Experimentally, CuInS2 (I-42d) has a highest zone-centre phonon of 328 cm⁻¹ (infrared spectroscopy). With DFT (r2SCAN), we obtain for CuAu-ordered CuInS2 (P-4m2) (remark: without LO-TO splitting) a top zone-centre optical mode of 306 cm^-1.
Calculations on TiTaMo$_{6}$ (No. 38) with hybrid DFT (HSE06) (remark: without LO-TO splitting) yield a top zone-centre optical mode of 302 cm^-1.